Computed values

MnPdBi in F-43m, #216 was studied in r²SCAN+rVV10, where its density equals 9.67 g/cm³, its energy above competing phases equals 80 meV/atom, its cohesive energy equals 3.77 eV/atom and its states at Fermi level equals 0.29 per eV per atom.
Within HSEsol, BiAuSe2 in P-3m1 is found to have a net moment of 0.0 μB/atom.
Ca7Mn3F20 in P21/c, #14 was studied in r²SCAN+U, where its energy of formation equals -3.9 eV/atom.
Within r²SCAN+U, Co2WCl7 in Pmc21, #26 is found to have an energy of formation of -1.0 eV/atom.
Cs2CoPd2Se4 in Fmmm, #69 was studied in r²SCAN+rVV10, where its calculated least direct gap equals 0.81 eV.
Within DFT (r2SCAN), GdAg3 in Pm-3m, #221 is found to have a density of 9.38 g/cm³, an energy above competing phases of 184 meV/atom, a cohesive energy of 3.17 eV/atom and a states at Fermi level of 0.57 per eV per atom.
BiCdO2I in Amm2, #38 was studied in hybrid DFT (HSE06), where its calculated band gap equals 2.5 eV. Measurements on BiCdO2I (alloy, I4/mmm) find a band gap of 2.52 eV (nanostructure, optical absorption edge).
Within DFT (r2SCAN), orthorhombic perovskite CsPbCl3 is found to have a net moment of 0.0 μB/atom.